{"compound": "CsDyCdSe₃", "space_group": "Cmcm", "system": "on the r2SCAN+rVV10 structure", "method": "HSE06", "remark": "4f levels left out", "theoretical E_gap [eV]": 3.1, "experiment": "band gap = 2.57 eV (single crystal, (010) face)"}
{"compound": "tetragonal Ru₂Ge₃", "method": "HSEsol", "theoretical E_gap [eV]": 0.8, "experiment": "band gap = 0.34 eV (tetragonal (high-temperature), high-temperature phase, from resistivity, resistivity vs temperature)"}
{"compound": "Cs₂AgSbCl₆ double perovskite", "method": "rev-vdW-DF2", "theoretical E_gap [eV]": 1.3}
{"compound": "PdTe₂", "space_group": "P3̄m1", "method": "LDA", "theoretical E_gap [eV]": 0.0, "experiment": "band gap = 0 eV (a metal, no gap)"}
{"compound": "half-Heusler HoNiSb", "system": "on the r2SCAN structure", "method": "CAM-B3LYP", "remark": "4f levels left out", "theoretical E_gap [eV]": 2.5, "experiment": "band gap = 0.15 eV (thermal activation gap)"}
{"compound": "Sr₂Si₅N₈", "space_group": "Pmn2₁", "method": "B3LYP", "theoretical E_gap [eV]": 4.8, "experiment": "optical gap = 4.4 eV (approximate, reflection spectrum)"}
{"compound": "chalcopyrite CdSnP₂", "space_group": "I4̄2d", "system": "on the r2SCAN+rVV10 structure", "method": "HLE17", "theoretical E_gap [eV]": 0.8, "experiment": "band gap = 1.17 eV (chalcopyrite, 298 K, direct)"}
{"compound": "CsTmCdTe₃", "space_group": "Cmcm", "system": "on the r2SCAN+rVV10 structure", "method": "G0W0@PBE", "remark": "4f levels left out", "theoretical E_gap [eV]": 2.7, "experiment": "band gap = 2.01 eV (orthorhombic)"}
{"compound": "Li2TiGeO5", "space_group": "P4/nmm", "method": "r²SCANh", "theoretical E_gap [eV]": 5.2}
{"compound": "α-CuSCN", "system": "on the r2SCAN structure", "method": "DD-r²SCANH with spin-orbit coupling", "theoretical E_gap [eV]": 4.2, "experiment": "CuSCN (phase not stated): band gap = 3.5 eV"}
{"compound": "zinc blende ZnS", "space_group": "F4̄3m", "method": "HSEsol", "theoretical E_gap [eV]": 3.3, "experiment": "band gap = 3.8 eV (cubic, single crystal)"}
{"compound": "Na5Al3F14", "space_group": "P4/mnc", "method": "PBE", "theoretical E_gap [eV]": 6.5}
{"compound": "Re₂O₇", "space_group": "P2₁2₁2₁", "method": "rev-vdW-DF2", "theoretical E_gap [eV]": 2.8}
{"compound": "Cs₂HgCl₄", "space_group": "Pnma", "method": "r²SCAN+D4", "theoretical E_gap [eV]": 3.4}
{"compound": "NaV₂O₄", "space_group": "C2/c", "method": "PBE0", "theoretical E_gap [eV]": 2.2}
{"compound": "NaB₃O₅", "space_group": "P2₁/c", "method": "r2SCAN", "theoretical E_gap [eV]": 6.0}